DFT results

formula & symmetry & system & functional & remark & result & expt. \\
\hline
Fe$_{2}$Pt$_{5}$Ni$_{3}$ & C2/m, No. 12 & uniaxial strain ∥ [010]: +1% & MACE-MPA-0 (machine-learned potential) & - & energy relative to the unstrained cell 0.536 meV/atom; uniaxial stress, positive in tension 1.260 GPa & - \\
HfTiCoIn & P4mm, No. 99 & - & HSE06 & doubtful & density of states within about 0.2 eV of the Fermi level 0.334 states/eV per atom; spin polarisation near the Fermi level 36.01 %; largest spin moment on one atom 1.646 μB & - \\
GdMnRuSi$_{2}$ & I$\bar{4}$m2, No. 119 & keeping the GdMnRuGe$_{2}$ lattice & PBEsol+DMFT & - & largest lasting moment of a d shell in the paramagnet 2.683 μB; largest instantaneous moment of a d shell 3.042 μB & - \\
Cr$_{3}$Re$_{4}$ & I4/mmm, No. 139 & - & r²SCAN+rVV10 & doubtful: it includes the strain energy of another functional's geometry & energy of formation 0.16 eV/atom & - \\
Rb$_{2}$AgTlF$_{6}$ & C2/m, No. 12 & - & HSE06 & - & calculated band gap 2.69 eV & - \\
Ti$_{3}$Sn & Pm$\bar{3}$m, No. 221 & keeping the Sc$_{3}$Sn lattice & PET-OMat-S (machine-learned potential) & - & shear modulus (Hill average) 17.25 GPa; Young's modulus (Hill average) 41.87 GPa; elastic constant C11 37.02 GPa; elastic constant C12 18.02 GPa; elastic constant C44 25.72 GPa; Poisson's ratio (Hill average) 0.213 & - \\
MgHgGe$_{2}$P$_{4}$ & I$\bar{4}$, No. 82 & uniaxial strain ∥ [001]: -2.4% & WC & - & calculated band gap 1.05 eV & - \\
ZnSiO$_{3}$ & Amm2, No. 38 & - & SOGGA & doubtful & hole mass (harmonic mean over directions) 1.797 m_e & - \\
Mn$_{3}$Fe$_{2}$Ni$_{2}$ & Imm2, No. 44 & under 20 GPa pressure & MEAM (force field) & - & volume 10.7 Å³/atom & - \\
V$_{7}$Co & I4/mmm, No. 139 & - & vdW-DF2 & - & volume 13.5 Å³/atom & - \\
Y$_{2}$MnCu$_{4}$As$_{3}$ & P$\bar{4}$m2, No. 115 & - & PBEsol+DMFT & - & largest lasting moment of a d shell in the paramagnet 3.508 μB; largest instantaneous moment of a d shell 3.637 μB & - \\
GaSbAl$_{4}$N$_{2}$P$_{4}$ & Cm, No. 8 & - & HSE06 & - & calculated band gap 1.09 eV & - \\
CsCl-type BaO & Pm$\bar{3}$m, No. 221 & - & r2SCAN & doubtful & mean electron mass 0.46 m_e & BaO (phase not stated): electron mass 0.59 m_e (600 K, Hall mobility) \\
HfTi$_{2}$S$_{6}$ & C2/m, No. 12 & - & SevenNet-l3i5 (machine-learned potential) & - & energy of formation -1.19 eV/atom & - \\
trigonal BaSi$_{2}$ & P$\bar{3}$m1, No. 164 & uniaxial strain ∥ [1$\bar{1}$00]: -2% & LDA & - & density of states within about 0.2 eV of the Fermi level 0.351 states/eV per atom; mean Fermi velocity 6.055 10⁵ m/s; energy relative to the unstrained cell 2.795 meV/atom; uniaxial stress, positive in tension -1.869 GPa & - \\
CoTi$_{2}$Se$_{4}$ & C2/m, No. 12 & - & HSE06 & - & net moment 0.17 μB/atom & - \\
cubic perovskite NaNbO$_{3}$ & - & under 4 GPa pressure & SCAN0 & - & volume 11.8 Å³/atom & NaNbO3 (Pm-3m) at ambient pressure: volume 12.24 Å³/atom (diffraction) \\
CrFe$_{3}$Te$_{4}$ & P$\bar{4}$3m, No. 215 & - & r2SCAN & doubtful & volume 25.7 Å³/atom & - \\
C$_{2}$N$_{2}$S & Pbca, No. 61 & - & evGW0@r²SCAN & - & calculated band gap 7.30 eV & - \\
Li$_{5}$RhO$_{4}$ & C2/m, No. 12 & - & r2SCAN & - & density 3.390 g/cm³; mean distance to the nearest neighbour 1.945 Å; lattice constant a 4.691 Å; lattice constant b 9.264 Å; lattice constant c 4.680 Å; β of the conventional cell 103.7 ° & - \\
ScGaO$_{3}$ & P6$_{3}$/mmc, No. 194 & keeping the ScInO$_{3}$ lattice & GW (G0W0@PBEsol) & - & calculated smallest direct gap 2.610 eV & - \\
hexagonal SrNiO$_{3}$ & - & uniaxial strain ∥ [1$\bar{1}$00]: +1.5% & HISS & - & calculated smallest direct gap 3.907 eV & - \\
hexagonal CdS & - & uniaxial strain ∥ [1$\bar{1}$00]: +1% & HSE06 & - & calculated band gap 2.17 eV & unstrained CdS (wurtzite, P63mc): band gap 2.5 eV \\
Zr$_{8}$SiC$_{3}$ & R$\bar{3}$m, No. 166 & - & SevenNet-l3i5 (machine-learned potential) & - & bulk modulus 101 GPa & - \\
Pt$_{3}$Se$_{2}$ & R32, No. 155 & - & HSEsol & - & density of states within about 0.2 eV of the Fermi level 0.324 states/eV per atom; shear modulus (Hill average) 33.85 GPa; Young's modulus (Hill average) 94.19 GPa; elastic constant C11 209.4 GPa; elastic constant C12 134.7 GPa; elastic constant C13 90.05 GPa & - \\
C10H10I4N2Pt & C2/m & - & PET-MAD-S 1.6+D3(BJ) (machine-learned potential) & - & bulk modulus 18 GPa & - \\
Sr$_{2}$CuF$_{8}$ & C2/m, No. 12 & - & PBEsol & - & energy of formation -2.60 eV/atom & - \\
NaCdCO3F & P-6m2 & - & r2SCAN & - & density 3.873 g/cm³; mean distance to the nearest neighbour 1.727 Å; lattice constant a 4.989 Å; lattice constant c 4.265 Å; mean distance from the Na site to its 9 nearest neighbours 2.733 Å & - \\
Ag$_{4}$Mg$_{5}$Al & P4/mmm, No. 123 & - & PBEsol & - & density 5.341 g/cm³; mean distance to the nearest neighbour 2.862 Å & - \\
Sc$_{3}$TiSn$_{2}$N$_{2}$ & P3m1, No. 156 & -1.6% isotropic strain within the (0001) plane & HSE06 & - & calculated band gap 0.00 eV & - \\
Ti4CoAg3 & P4/mmm & - & LDA & doubtful: it includes the strain energy of another functional's geometry & energy of formation -0.04 eV/atom & - \\
RbAlS$_{2}$ & Ama2, No. 40 & - & PBEsol & - & lowest optical phonon at the zone centre (negative if imaginary) 29.03 cm⁻¹; onset of strong absorption (10 per μm) 4.375 eV; reflectance at 589 nm 11.72 %; refractive index at 589 nm 2.041; extinction coefficient at 589 nm 0.000; refractive index at 193 nm 2.476 & - \\